Simulation summary

With PBE+U, we obtain for triclinic K$_{2}$CrSi$_{3}$O$_{9}$ in P1 a lattice constant a of 7.648 angstrom, a b of 7.661 angstrom and a length of lattice vector c of 7.665 angstrom.

Calculations on BiP in C2/m (at 0.5 GPa) with PBEsol yield a lattice constant a of 11.23 angstrom, a b of 3.221 angstrom, a length of lattice vector c of 6.393 angstrom, a ρ$_{calc}$ of 7.325 g/cm³, an average distance from each atom to its closest neighbor of 2.447 angstrom and a minimum nearest-neighbour distance for Bi of 2.690 angstrom.

Experimentally, HNiOCl (C19 type, hexagonal 6-layer cell, R-3m) has a density of 3.57 g/cm³ (293 K, displacement in decalin). Calculations on monoclinic HNiOCl in Cm (parallel magnetic moments) with PBEsol yield a lattice constant a of 5.617 angstrom, a b of 3.243 angstrom, a length of lattice vector c of 5.813 angstrom, a ρ$_{calc}$ of 3.686 g/cm³ and an average distance from each atom to its closest neighbor of 1.564 angstrom.

With r2SCAN+D3(BJ), we obtain for trigonal Sn$_{5}$SSe$_{5}$Te$_{4}$ in P3m1 a lattice constant a of 3.918 angstrom, a length of lattice vector c of 32.02 angstrom, a ρ$_{calc}$ of 5.971 g/cm³, an average distance from each atom to its closest neighbor of 2.785 angstrom, a shortest bond length from Te to its first coordination sphere of 2.897 angstrom and a distance from tellurium to the furthest atom in its first coordination sphere of 2.907 angstrom.

Calculations on CrPd9Au2 in I4/mmm with r2SCAN yield a lattice constant a of 5.575 angstrom, a length of lattice vector c of 23.70 angstrom, a ρ$_{calc}$ of 12.66 g/cm³ and an average distance from each atom to its closest neighbor of 2.759 angstrom.

With r2SCAN+rVV10, we obtain for trigonal V$_{2}$Sn$_{3}$S$_{6}$Se$_{4}$ in P3m1 a lattice constant a of 3.600 angstrom, a length of lattice vector c of 29.89 angstrom, a ρ$_{calc}$ of 4.783 g/cm³ and an average distance from each atom to its closest neighbor of 2.532 angstrom.

Experiment gives C24H12B2N4S4 (P-1) a = 7.862, b = 8.386, c = 9.745 Å (173 K, X-ray diffraction, on the paper's own axes). Calculations on triclinic C$_{24}$H$_{12}$B$_{2}$N$_{4}$S$_{4}$ in P$\bar{1}$ with r2SCAN+D3(BJ) yield a lattice constant a of 7.810 angstrom, a b of 8.370 angstrom, a length of lattice vector c of 9.544 angstrom, a ρ$_{calc}$ of 1.503 g/cm³, an average distance from each atom to its closest neighbor of 1.232 angstrom and a shortest bond length from C to its first coordination sphere of 1.081 angstrom.

With r2SCAN, we obtain for CoNi4Si10 in C2/m a lattice constant a of 12.56 angstrom, a b of 3.793 angstrom, a length of lattice vector c of 9.269 angstrom, a ρ$_{calc}$ of 4.977 g/cm³, an average distance from each atom to its closest neighbor of 2.304 angstrom and a β (conventional cell) of 119.7 degrees.

When C32H34N2O2S2 (P-1) is measured, a = 5.055, b = 8.317, c = 16.473 Å (single crystal, 173 K, single-crystal X-ray diffraction, on the paper's own axes). Calculations on triclinic C$_{32}$H$_{34}$N$_{2}$O$_{2}$S$_{2}$ in P$\bar{1}$ (pressure: 3 GPa) with r2SCAN+D3(BJ) yield a lattice constant a of 4.670 angstrom, a b of 7.866 angstrom, a length of lattice vector c of 15.25 angstrom, a ρ$_{calc}$ of 1.621 g/cm³, an average distance from each atom to its closest neighbor of 1.162 angstrom and a shortest bond length from N to its first coordination sphere of 1.377 angstrom.

Calculations on cubic Ca$_{3}$MgO in Pm$\bar{3}$m with r2SCAN yield a lattice constant a of 4.959 angstrom, a ρ$_{calc}$ of 2.186 g/cm³ and an average distance from each atom to its closest neighbor of 2.685 angstrom.

Calculations on monoclinic Co$_{6}$SiGe$_{3}$ in Cm with r2SCAN yield a lattice constant a of 11.67 angstrom, a b of 3.824 angstrom, a length of lattice vector c of 6.629 angstrom, a ρ$_{calc}$ of 8.174 g/cm³, an average distance from each atom to its closest neighbor of 2.294 angstrom and a β (conventional cell) of 124.6 degrees.

With r2SCAN, we obtain for Cu4InGaAl2S8 in Amm2 (-1% uniaxial strain along [100]) a lattice constant a of 7.463 angstrom, a b of 7.530 angstrom, a length of lattice vector c of 10.80 angstrom, a ρ$_{calc}$ of 4.099 g/cm³, an average distance from each atom to its closest neighbor of 2.287 angstrom and a shortest bond length from In to its first coordination sphere of 2.459 angstrom.

With r2SCAN, we obtain for hexagonal Bi$_{2}$Si$_{3}$O$_{9}$ in P6$_{3}$/m (+1.2% axial strain in the [1$\bar{1}$00] direction) a lattice constant a of 6.896 angstrom, a length of lattice vector c of 9.477 angstrom, a ρ$_{calc}$ of 5.534 g/cm³, an average distance from each atom to its closest neighbor of 1.695 angstrom, a shortest bond length from Si to its first coordination sphere of 1.613 angstrom and a distance from silicon to the furthest atom in its first coordination sphere of 1.650 angstrom.

With r2SCAN, we obtain for Ti2W2Co2NiPt in Cmmm (+1% biaxial strain in the (001) plane) a lattice constant a of 7.414 angstrom, a b of 7.627 angstrom, a length of lattice vector c of 3.842 angstrom, a ρ$_{calc}$ of 12.77 g/cm³, an average distance from each atom to its closest neighbor of 2.599 angstrom and a shortest bond length from Pt to its first coordination sphere of 2.659 angstrom.

With PBEsol, we obtain for orthorhombic FeGaIn in Pmmm (in the ferromagnetic phase) a lattice constant a of 2.788 angstrom, a b of 4.021 angstrom, a length of lattice vector c of 4.468 angstrom, a ρ$_{calc}$ of 7.970 g/cm³ and an average distance from each atom to its closest neighbor of 2.509 angstrom.

With r2SCAN, we obtain for Co3CuNi4 in Cm (-3% biaxial strain in the (001) plane) a lattice constant a of 15.74 angstrom, a b of 2.375 angstrom, a length of lattice vector c of 4.449 angstrom, a ρ$_{calc}$ of 9.559 g/cm³, an average distance from each atom to its closest neighbor of 2.374 angstrom and a shortest bond length from Co to its first coordination sphere of 2.371 angstrom.